First-principles data

| compound | symmetry | system | observed | functional | remark | result |
|---|---|---|---|---|---|---|
| Li2CdSiSe4 | I-42m | - | - | LDA | - | compression modulus 43 GPa |
| FeSeS | P2_1/c, No. 14 | P incorporated on the S sublattice (PS), 1 in 8 | - | HSE06 | - | substitution energy 0.6 eV |
| Ca2Cu3NiAs4 | P-4m2, No. 115 | neutral Cu-on-Ca antisite defect (CuCa), 30-atom cell | - | r²SCAN+SOC | - | density of states within about 0.4 eV of the Fermi energy 0.394 states/eV per atom |
| LaZn2GeC | Cmcm, No. 63 | - | - | AM05 | - | density of states within about 0.4 eV of the Fermi energy 0.389 states/eV per atom |
| HfVAl2 | P4/mmm, No. 123 | neutral vacancy on the vanadium sublattice (v_V), 32-atom cell, from the pure elements | - | PBEsol | - | formation energy 1.0 eV |
| In6Te2SeS12 | I4/m | - | - | B3LYP | doubtful: it includes the strain energy of another functional's geometry | E_mix (ref. In2TeS4 and In2SeS4, both I4/m) 3.978 meV/atom |
| ordered Hf0.5Zr0.5STe | C2/m, No. 12 | - | - | r²SCAN+D3(BJ) | - | length of lattice vector b 3.794 angstrom; unit cell dimension c 12.69 angstrom; mass per unit volume 6.192 g cm⁻³; mean nearest-neighbour distance 2.720 angstrom; mean bond length at the S site for 3-fold coordination 2.594 angstrom |
| La3Co2Ga3(0 1 0) surface | C2/m, No. 12 | 10.9 Å film | - | PBEsol | - | E_vac − EF 3.4 eV |
| Zr4AlN2 | Cmcm, No. 63 | O incorporated on the N sublattice (ON), 1 in 8 | - | PBEsol | doubtful: it relaxed to a cell whose proportions differ from the given one's by over 8% | substitution energy -1.5 eV |
| double perovskite Ba2ScSbO6 | - | - | band gap = 4.2 eV (powder, diffuse reflectance) | WC | - | calculated largest Eg near the Fermi energy 3.327 eV; calculated energy separation between the highest filled and lowest empty states 3.327 eV |
| Cd2SiO4 | Fddd | (001) surface, 8.9 Å film | - | r²SCAN | - | surface energy 1.0 J m⁻² |
| KNa2Cu3P2 | R-3m, No. 166 | Mg incorporated on the Na sublattice (MgNa), 1 in 8 | - | LDA | doubtful: it includes the strain energy of another functional's geometry | substitution energy 0.5 eV |